1. Nb, (110) film, about 12 Å thick: DFT (PBE) electron work function 4.5 eV
2. α-elemental tin, (1 1 1) surface plane, hydrogen-terminated film, 7.5 Å thick: DFT (PBEsol) ionization potential (IP) 4.7 eV
3. InGaAl4N6 (space group Cm), S substituting for N (site 5 of 6), 8.33% S: DFT (PBE) unit-cell parameter a 12.09 angstrom, lattice parameter b 3.241 angstrom, lattice parameter c 7.827 angstrom, average distance from the impurity site to the 4 nearest atoms 2.324 angstrom, relative change in mean atomic volume 5.855 %
4. AlBN₂, (112̄0)-oriented film, approx. thickness: 7 Å, orientation: {110} (parent cubic basis): HSE03 calculated energy band gap 3.0 eV
5. SrFe₂O₃ (space group Cmmm), (1 0 0) surface plane, 5.8 Å thin film: revPBE average DOS within approximately ±0.2 eV of the Fermi level 0.584 states/eV per atom, DOS spin polarization near E_F -96.84 %, maximum site-projected spin moment 3.494 Bohr magnetons
6. MgZnO₂ (space group P3m1), neutral Mg on the Zn site, 36-atom cell, chemical potentials of the pure elements: SevenNet-l3i5 (machine-learned potential) formation energy E_f -2.4 eV
7. ScAlN₂ (space group R3̄m), (112̄0) surface plane, 4.5 Å thin film: DFT-LDA (remark: doubtful: it includes the strain energy of another functional's geometry) surface formation energy 3.4 J/m2
8. Sc2Zn2InGaO8 (space group Cm), neutral Sc vacancy (site 1 of 2), 28-atom cell: DFT (PBEsol) cell spin magnetic moment 3 Bohr magnetons, maximum site-projected spin moment 0.511 Bohr magnetons
9. Sn₂SSe (space group P2₁/m), 2D sheet, number of layers: 1: rev-vdW-DF2 ionization potential (IP) 4.6 eV
10. CdI2-type platinum(IV) selenide, 2D sheet, number of layers: 1: SevenNet-0 (machine-learned potential) (remark: doubtful: it includes the strain energy of another functional's geometry) enthalpy of formation -0.4 eV atom⁻¹
11. HgSnN₂ (space group P3m1): PET-OMat-S (machine-learned potential) G_VRH 33.99 GPa, Young's modulus E in the Hill approximation 91.35 GPa, c11 138.5 GPa, c12 81.19 GPa, c13 62.02 GPa, c33 193.6 GPa
12. rutile-type magnesium difluoride, (1 0 0) surface plane, 4.7 Å thin film: PBEsol+D3 surface formation energy 1.0 J/m2
13. PbSi5Ge4C2 (space group Cm): DFT-LDA (remark: doubtful: it includes the strain energy of another functional's geometry) ΔH_mix relative to PbSi₅Ge₆ (Cm) and PbSi₅C₆ (Cm) 244.5 meV/atom
14. wulfenite (lead molybdenum oxide) (space group I4₁/a), (0 0 1) surface plane, 9.2 Å thin film: PET-OMAD-S (machine-learned potential) surface formation energy 0.3 J/m2
15. beta-mercury(II) sulfide, (1 1 0) surface plane, 12.5 Å thin film: hybrid DFT (HSE06) calculated E_g (direct) 1.248 eV [experimental value: HgS (F-43m): optical gap = 0.54 eV (film, absorption edge from transmission and reflection)]
16. α-CsCl (space group Pm-3m), Ba substituting for Cs, 25% Ba: DFT-LDA (remark: doubtful: a missing or small moment may come from starting with too little spin, or none) cell spin magnetic moment 0.000 Bohr magnetons, maximum site-projected spin moment 0.000 Bohr magnetons